Cs₂MgSn₃Se₈ [P2₁2₁2₁] | revPBE (remark: it relaxed far from the starting structure) | lattice constant a 8.216 Å | lattice constant b 15.083 Å | lattice constant c 19.292 Å [measured: a = 7.905, b = 12.766, c = 18.474 Å (293 K, diffraction, on the paper's own axes)]
cubic CaZrO₃ | r²SCAN | cohesive energy 6.64 eV per atom